First-principles data

HgSe (No. 31) / sX-LDA / calculated smallest direct gap 0.532 eV [experiment: HgSe (F-43m): band gap 0.0 eV (zero-gap material)]
TaInOBr$_4$ (No. 5), 2D slab, 4L / HSE06 / calculated smallest direct gap 1.957 eV / hole mass (harmonic mean over directions) 0.410 m_e
Na2ZrCl6 (R-3), sheet, 1 layer / evGW0@r2SCAN / calculated smallest direct gap 8.299 eV
triclinic Re<sub>2</sub>SSe<sub>3</sub> (P-1), two-dimensional (2D) nanosheet, 3-layer / HSE06+D3 / calculated smallest direct gap 1.876 eV
hexagonal LaBr$_3$, (0001) face, d$_{slab}$ = 11.1 Å / sX-LDA / calculated smallest direct gap 4.185 eV [experiment: bulk LaBr3 (P63/m): band gap 5.9 eV]
PtZnLa$_2$O$_6$ (No. 148), (11$\bar{2}$0) face, d$_{slab}$ = 8.5 Å / PBEsol / calculated smallest direct gap 0.664 eV
ZrSn2S5Se (Cm) / HSE06+D3 / calculated smallest direct gap 1.585 eV
Zr$_3$S$_5$Te (No. 157), 2D slab, 3L / HISS / calculated smallest direct gap 2.189 eV
CaLa2ZrO6 (P21/c) / LDA / calculated smallest direct gap 4.533 eV
NbScO$_4$ (No. 15), (110) face, d$_{slab}$ = 9.0 Å / HSEsol / calculated smallest direct gap 4.695 eV [experiment: bulk NbScO4 (monoclinic wolframite-type, P2/c): band gap 4.8 eV (powder, UV-vis diffuse reflectance)]
HfSeTe (No. 11), 2D slab, 2L / HSE06+D3(BJ) / calculated smallest direct gap 0.623 eV
CuSrP (No. 187), (11$\bar{2}$0) face, d$_{slab}$ = 18.2 Å / HSE06 (remark: doubtful) / calculated smallest direct gap 0.252 eV
anti-K2NiF4-type K$_4$OBr$_2$ / r2SCAN+D4 / calculated smallest direct gap 1.415 eV
ordered Mg$_{0.2}$Cd$_{0.2}$Zn$_{0.6}$Te (No. 160), (11$\bar{2}$0) face, d$_{slab}$ = 8.8 Å / r2SCAN / calculated smallest direct gap 2.300 eV
ordered Sr$_{0.5}$Ca$_{0.5}$Te$_2$ (No. 125), (100) face, d$_{slab}$ = 6.8 Å / sX-LDA / calculated smallest direct gap 1.651 eV
ordered In$_{0.4}$Al$_{0.6}$Sb (No. 44), (010) face, d$_{slab}$ = 11.1 Å / r2SCAN / calculated smallest direct gap 1.431 eV